Q: What does PET-OMAD-S (machine-learned potential) give for Ga$_{5}$InP$_{4}$Sb$_{2}$ (P3m1)?
A: The G$_{VRH}$ is 30.14 GPa, the E$_{Hill}$ is 78.11 GPa, the c$_{11}$ is 106.4 GPa, the c$_{12}$ is 46.79 GPa, the c$_{13}$ is 32.97 GPa and the c$_{33}$ is 136.8 GPa.

Q: What does EAM (force field) give for FeCo$_{3}$Pd (P$\bar{1}$) (P-1 order with 62% unlike pairs)?
A: The G$_{VRH}$ is 46.03 GPa, the E$_{Hill}$ is 126.4 GPa, the maximum phonon frequency at Γ (simulation cell) is 280.2 cm-1, the relative energy vs. Cm ordering is 0.347 meV per atom, the Hill-averaged Poisson ratio is 0.373 and the longitudinal wave speed c$_{L}$ in a polycrystal is 4.939 km/s.

Task: estimate the MACE-MPA-0 (machine-learned potential) result for ScGa (Pnma) (on the lattice of ScSi).
Answer: G$_{VRH}$ 36.16 GPa, E$_{Hill}$ 98.77 GPa, Hill-averaged Poisson ratio 0.366, longitudinal wave speed c$_{L}$ in a polycrystal 5.687 km/s, polycrystalline transverse sound velocity 2.617 km/s and θ$_{D}$ from the mean sound velocity 334.8 K

Q: What does PET-OMat-S (machine-learned potential) give for RuAl$_{4}$Ni$_{5}$ (P3m1)?
A: The G$_{VRH}$ is 33.48 GPa, the E$_{Hill}$ is 92.48 GPa, the c$_{11}$ is 213.5 GPa, the c$_{12}$ is 113.5 GPa, the c$_{13}$ is 83.83 GPa and the c$_{33}$ is 186.8 GPa.

Q: What does LDA give for NaCuSe (P6$_{3}$/mmc)?
A: The G$_{VRH}$ is 25.48 GPa, the E$_{Hill}$ is 65.30 GPa, the c$_{11}$ is 145.8 GPa, the c$_{12}$ is 70.49 GPa, the c$_{13}$ is 20.14 GPa and the c$_{33}$ is 42.23 GPa.

Task: estimate the PET-OMat-S (machine-learned potential) result for RhCo$_{7}$ (Fm$\bar{3}$m).
Answer: G$_{VRH}$ 89.14 GPa, E$_{Hill}$ 226.5 GPa, c$_{11}$ 230.1 GPa, c$_{12}$ 131.6 GPa, c$_{44}$ 132.5 GPa and Hill-averaged Poisson ratio 0.271

Q: What does PET-OMat-S (machine-learned potential) give for Cd$_{2}$Mg$_{4}$Se$_{3}$Te$_{3}$ (P3m1)?
A: The G$_{VRH}$ is 13.86 GPa, the E$_{Hill}$ is 37.14 GPa, the c$_{11}$ is 60.31 GPa, the c$_{12}$ is 29.10 GPa, the c$_{13}$ is 25.78 GPa and the c$_{33}$ is 66.15 GPa.

Q: What does PET-OMat-S (machine-learned potential) give for gallium tantalate (C2/m)?
A: The G$_{VRH}$ is 63.13 GPa, the E$_{Hill}$ is 168.8 GPa, the Hill-averaged Poisson ratio is 0.337, the longitudinal wave speed c$_{L}$ in a polycrystal is 6.166 km/s, the polycrystalline transverse sound velocity is 3.057 km/s and the θ$_{D}$ from the mean sound velocity is 435.6 K.

Task: estimate the MACE-MPA-0 (machine-learned potential) result for Ni$_{3}$PtCu$_{4}$ (P2/m).
Answer: G$_{VRH}$ 69.17 GPa, E$_{Hill}$ 182.3 GPa, Hill-averaged Poisson ratio 0.318, longitudinal wave speed c$_{L}$ in a polycrystal 4.918 km/s, polycrystalline transverse sound velocity 2.541 km/s and θ$_{D}$ from the mean sound velocity 368.7 K

Task: estimate the PET-OMat-S (machine-learned potential) result for Hf$_{2}$OsIn (P4/mmm) (on the lattice of Hf2FeIn).
Answer: G$_{VRH}$ 51.72 GPa, E$_{Hill}$ 139.6 GPa, c$_{11}$ 274.5 GPa, c$_{12}$ 95.84 GPa, c$_{13}$ 123.2 GPa and c$_{33}$ 179.2 GPa

Q: What does MACE-MPA-0 (machine-learned potential) give for ZrCoGe (P6$_{3}$/mmc)?
A: The G$_{VRH}$ is 56.18 GPa, the E$_{Hill}$ is 148.5 GPa, the c$_{11}$ is 247.6 GPa, the c$_{12}$ is 133.7 GPa, the c$_{13}$ is 100.9 GPa and the c$_{33}$ is 147.4 GPa.

Q: What does PBEsol give for Ir$_{7}$Sn (Fm$\bar{3}$m)?
A: The G$_{VRH}$ is 181.8 GPa, the E$_{Hill}$ is 462.7 GPa, the c$_{11}$ is 533.9 GPa, the c$_{12}$ is 242.1 GPa, the c$_{44}$ is 210.5 GPa and the Hill-averaged Poisson ratio is 0.273.

Q: What does PBEsol give for Sr$_{2}$CoH$_{5}$ (I4mm) (on the lattice of Sr2IrH5)?
A: The G$_{VRH}$ is 25.70 GPa, the E$_{Hill}$ is 61.10 GPa, the c$_{11}$ is 64.46 GPa, the c$_{12}$ is 26.04 GPa and the c$_{13}$ is 8.71 GPa.

Task: estimate the PET-OMat-S (machine-learned potential) result for FeIr4 (C2/m).
Answer: G$_{VRH}$ 194.2 GPa, E$_{Hill}$ 454.3 GPa, Hill-averaged Poisson ratio 0.170, longitudinal wave speed c$_{L}$ in a polycrystal 4.961 km/s, polycrystalline transverse sound velocity 3.128 km/s and θ$_{D}$ from the mean sound velocity 427.3 K

Task: estimate the PET-OMat-S (machine-learned potential) result for TaW6Ti (P4/mmm).
Answer: G$_{VRH}$ 87.73 GPa, E$_{Hill}$ 236.2 GPa, c$_{11}$ 373.0 GPa, c$_{12}$ 201.1 GPa, c$_{13}$ 194.3 GPa and c$_{33}$ 382.5 GPa

Task: estimate the MACE-MPA-0 (machine-learned potential) result for Mg$_{2}$VO$_{3}$ (Immm).
Answer: G$_{VRH}$ 75.73 GPa, E$_{Hill}$ 189.7 GPa, Hill-averaged Poisson ratio 0.252, longitudinal wave speed c$_{L}$ in a polycrystal 7.603 km/s, polycrystalline transverse sound velocity 4.376 km/s and θ$_{D}$ from the mean sound velocity 664.4 K

Q: What does PET-OMat-S (machine-learned potential) give for PtIr$_{2}$Si$_{2}$ (P$\bar{3}$m1)?
A: The G$_{VRH}$ is 43.47 GPa, the E$_{Hill}$ is 121.9 GPa, the c$_{11}$ is 323.0 GPa, the c$_{12}$ is 212.4 GPa, the c$_{13}$ is 179.2 GPa and the c$_{33}$ is 197.3 GPa.

Task: estimate the SG4 result for In4Ga2Sb3As3 (P-4m2).
Answer: G$_{VRH}$ 23.55 GPa, E$_{Hill}$ 61.36 GPa, c$_{11}$ 85.38 GPa, c$_{12}$ 29.08 GPa, c$_{13}$ 40.95 GPa and c$_{33}$ 74.47 GPa

Q: What does r2SCAN give for CaCdAs (C2/m) (on the lattice of CaZnAs)?
A: The G$_{VRH}$ is 23.71 GPa, the E$_{Hill}$ is 64.90 GPa, the Hill-averaged Poisson ratio is 0.368, the longitudinal wave speed c$_{L}$ in a polycrystal is 4.525 km/s and the polycrystalline transverse sound velocity is 2.066 km/s.

Task: estimate the SevenNet-0 (machine-learned potential) result for Fe$_{2}$Co$_{7}$Pt$_{3}$ (Cm).
Answer: G$_{VRH}$ 57.45 GPa, E$_{Hill}$ 157.3 GPa, Hill-averaged Poisson ratio 0.369, longitudinal wave speed c$_{L}$ in a polycrystal 4.708 km/s, polycrystalline transverse sound velocity 2.143 km/s and θ$_{D}$ from the mean sound velocity 311.8 K

Q: What does PET-OMat-S (machine-learned potential) give for CsKGe$_{2}$H$_{6}$ (Pm)?
A: The G$_{VRH}$ is 5.44 GPa, the E$_{Hill}$ is 13.79 GPa, the Hill-averaged Poisson ratio is 0.268, the longitudinal wave speed c$_{L}$ in a polycrystal is 2.547 km/s, the polycrystalline transverse sound velocity is 1.435 km/s and the θ$_{D}$ from the mean sound velocity is 174.1 K.

Task: estimate the LDA result for zinc-blende CdSe (F-43m).
Answer: G$_{VRH}$ 15.70 GPa, E$_{Hill}$ 43.19 GPa, Hill-averaged Poisson ratio 0.375, longitudinal wave speed c$_{L}$ in a polycrystal 3.707 km/s and polycrystalline transverse sound velocity 1.656 km/s
When CdSe (F-43m) is measured, the Young's modulus is 53 GPa (film, on GaSb (211)B substrate, nanoindentation). When CdSe (P63mc) is measured, the shear modulus is 15 GPa (polycrystal, 298 K), the Poisson's ratio is 0.37, the longitudinal speed of sound is 3.86 km/s (300 K) and the transverse speed of sound is 1.59 km/s.

Q: What does PET-MAD-S 1.6 (machine-learned potential) give for AuSn (Pm$\bar{3}$m)?
A: The G$_{VRH}$ is 3.54 GPa, the E$_{Hill}$ is 10.47 GPa, the Hill-averaged Poisson ratio is 0.478, the longitudinal wave speed c$_{L}$ in a polycrystal is 2.614 km/s, the polycrystalline transverse sound velocity is 0.540 km/s and the θ$_{D}$ from the mean sound velocity is 66.01 K.
In the lab, AuSn (P63/mmc) shows a Young's modulus of 71 GPa (resonance). In the lab, AuSn (hexagonal, P63/mmc) shows a Poisson's ratio of 0.3 (resonance).

Q: What does PET-OMAD-S (machine-learned potential) give for YAu$_{4}$Li$_{2}$ (I4/mmm)?
A: The G$_{VRH}$ is 22.91 GPa, the E$_{Hill}$ is 63.42 GPa, the c$_{11}$ is 120.8 GPa, the c$_{12}$ is 82.39 GPa, the c$_{13}$ is 59.91 GPa and the c$_{33}$ is 180.6 GPa.

Task: estimate the PET-OMat-S+D3(BJ) (machine-learned potential) result for Cu2HgSiS2Se2 (Fmm2).
Answer: G$_{VRH}$ 22.48 GPa, E$_{Hill}$ 61.18 GPa, Hill-averaged Poisson ratio 0.361, longitudinal wave speed c$_{L}$ in a polycrystal 4.198 km/s, polycrystalline transverse sound velocity 1.960 km/s and θ$_{D}$ from the mean sound velocity 240.1 K

Q: What does PET-OMat-S (machine-learned potential) give for RuPdP (F$\bar{4}$3m)?
A: The G$_{VRH}$ is 80.03 GPa, the E$_{Hill}$ is 212.5 GPa, the c$_{11}$ is 415.2 GPa, the c$_{12}$ is 100.5 GPa, the c$_{44}$ is 49.05 GPa and the Hill-averaged Poisson ratio is 0.328.

Q: What does r2SCAN give for Cu2HgSiSSe3 (Cm)?
A: The G$_{VRH}$ is 26.28 GPa, the E$_{Hill}$ is 69.96 GPa, the Hill-averaged Poisson ratio is 0.331, the longitudinal wave speed c$_{L}$ in a polycrystal is 4.171 km/s and the polycrystalline transverse sound velocity is 2.096 km/s.

Q: What does MACE-MPA-0 (machine-learned potential) give for MgSc$_{2}$ZrO (P4/mmm)?
A: The G$_{VRH}$ is 53.76 GPa, the E$_{Hill}$ is 137.2 GPa, the c$_{11}$ is 142.3 GPa, the c$_{12}$ is 79.57 GPa, the c$_{13}$ is 77.94 GPa and the c$_{33}$ is 162.9 GPa.

Q: What does MACE-MPA-0+D3(BJ) (machine-learned potential) give for K$_{3}$ClBr$_{2}$ (P$\bar{3}$m1)?
A: The G$_{VRH}$ is 8.77 GPa, the E$_{Hill}$ is 22.43 GPa, the c$_{11}$ is 28.07 GPa, the c$_{12}$ is 9.82 GPa, the c$_{13}$ is 12.99 GPa and the c$_{33}$ is 23.97 GPa.

Task: estimate the MACE-MPA-0 (machine-learned potential) result for MoFe$_{3}$ (Cmcm).
Answer: G$_{VRH}$ 69.20 GPa, E$_{Hill}$ 184.9 GPa, Hill-averaged Poisson ratio 0.336, longitudinal wave speed c$_{L}$ in a polycrystal 5.669 km/s, polycrystalline transverse sound velocity 2.819 km/s and θ$_{D}$ from the mean sound velocity 405.2 K

Task: estimate the SevenNet-0 (machine-learned potential) result for CoPd3Ni3 (R3m).
Answer: G$_{VRH}$ 53.44 GPa, E$_{Hill}$ 145.7 GPa, c$_{11}$ 292.9 GPa, c$_{12}$ 148.1 GPa, c$_{13}$ 106.1 GPa and c$_{33}$ 295.1 GPa

Task: estimate the PET-OMat-S (machine-learned potential) result for In$_{2}$Al$_{2}$AsSb$_{3}$ (Fmm2).
Answer: G$_{VRH}$ 24.57 GPa, E$_{Hill}$ 62.52 GPa, Hill-averaged Poisson ratio 0.273, Vickers hardness H$_{V}$ from an empirical formula 3.710 GPa, longitudinal wave speed c$_{L}$ in a polycrystal 4.049 km/s and polycrystalline transverse sound velocity 2.264 km/s